Calculated properties

CaZnAl [Imma] by r2SCAN+SOC → density of states N(E) averaged over approximately EF ± 0.2 eV 0.390 states/eV per atom
HfZr2Pd [P4/mmm] by r²SCAN → density of states N(E) averaged over approximately EF ± 0.2 eV 0.869 states/eV per atom, Fermi velocity averaged over the Fermi surface 3.293 10⁵ m/s, orientationally averaged unscreened plasma frequency 3.927 eV, in-plane Drude plasma frequency 4.078 eV, direction-averaged ρλ 13.09 10⁻¹⁶ Ω m², basal-plane resistivity scaling figure of merit (ρ0λ) 12.57 10⁻¹⁶ Ω m²
ZrIn3 [I4/mmm], +1.2% biaxial strain in the (001) plane by r2SCAN+D3(BJ)-ATM → density of states N(E) averaged over approximately EF ± 0.2 eV 0.354 states/eV per atom, Fermi velocity averaged over the Fermi surface 6.459 10⁵ m/s, strain-induced change in total energy 3.984 meV atom⁻¹, direction-averaged in-plane stress σip (positive for tension) 2.257 GPa
HfNbTi2N4 [Cmmm] by rSCAN → density of states N(E) averaged over approximately EF ± 0.2 eV 0.413 states/eV per atom
Cu2Al3 [P-3m1] by vdW-DF-cx → density of states N(E) averaged over approximately EF ± 0.2 eV 0.270 states/eV per atom
Ti3Zn2Ga [P4/mmm], +0.75% biaxial strain in the (001) plane by r²SCAN → density of states N(E) averaged over approximately EF ± 0.2 eV 0.905 states/eV per atom, strain-induced change in total energy 0.719 meV atom⁻¹, direction-averaged in-plane stress σip (positive for tension) 0.851 GPa
CsCl-type MnRh, +2.4% biaxial strain in the (110) plane, other dimensions held by r²SCAN → density of states N(E) averaged over approximately EF ± 0.2 eV 0.954 states/eV per atom, Fermi velocity averaged over the Fermi surface 3.763 10⁵ m/s, electron spin polarization in an energy window around EF 57.75 %, maximum local spin moment 3.878 μ_B, strain-induced change in total energy 19.72 meV atom⁻¹, direction-averaged in-plane stress σip (positive for tension) 8.361 GPa [measured: unstrained MnRh (tetragonal CuAu (L1_0) type, P4/mmm): ordered moment 2.3 μB (for Mn, 77 K, neutron diffraction)]
Sr2PtPd3 [R-3m], +1.6% biaxial strain in the (10-10) plane by r2SCAN+SOC → density of states N(E) averaged over approximately EF ± 0.2 eV 0.469 states/eV per atom, strain-induced change in total energy 5.056 meV atom⁻¹, direction-averaged in-plane stress σip (positive for tension) 2.422 GPa
CoPd2Ni [P4/mmm] by HSE06 (remark: doubtful: it relaxed to a cell whose proportions differ from the given one's by over 8%) → density of states N(E) averaged over approximately EF ± 0.2 eV 0.376 states/eV per atom, electron spin polarization in an energy window around EF -53.36 %, maximum local spin moment 2.270 μ_B
gamma′-trinickel aluminide by HISS → density of states N(E) averaged over approximately EF ± 0.2 eV 0.207 states/eV per atom, electron spin polarization in an energy window around EF 26.32 %, maximum local spin moment 0.536 μ_B [measured: ordered moment 0.075 μB (cubic Cu3Au type (L1_2), for Ni, magnetisation)]
CrRh4 [I4/m], +1% uniaxial strain along [100] by MGGAC → density of states N(E) averaged over approximately EF ± 0.2 eV 0.962 states/eV per atom, electron spin polarization in an energy window around EF 23.53 %, maximum local spin moment 3.083 μ_B
SrMoIr [P4/nmm] by SCAN → density of states N(E) averaged over approximately EF ± 0.2 eV 0.820 states/eV per atom
Ni2In2Sb [P-3m1] by r2SCAN+rVV10 → density of states N(E) averaged over approximately EF ± 0.2 eV 0.471 states/eV per atom
Sc2GeN [P63/mmc] by GGA-PBEsol → density of states N(E) averaged over approximately EF ± 0.2 eV 0.297 states/eV per atom, G_Hill 90.06 GPa, isotropic Young's modulus in the Voigt–Reuss–Hill (VRH) scheme 219.7 GPa, stiffness matrix element C11 242.8 GPa, stiffness matrix element C12 69.36 GPa, stiffness matrix element C13 73.74 GPa
Si5C3 [R3m] by r2SCAN+D3(BJ)-ATM → density of states N(E) averaged over approximately EF ± 0.2 eV 0.152 states/eV per atom
In2GaN2As [P3m1] by GGA-PBEsol → density of states N(E) averaged over approximately EF ± 0.2 eV 0.092 states/eV per atom, G_Hill 38.70 GPa, isotropic Young's modulus in the Voigt–Reuss–Hill (VRH) scheme 103.2 GPa, stiffness matrix element C11 166.8 GPa, stiffness matrix element C12 80.35 GPa, stiffness matrix element C13 61.99 GPa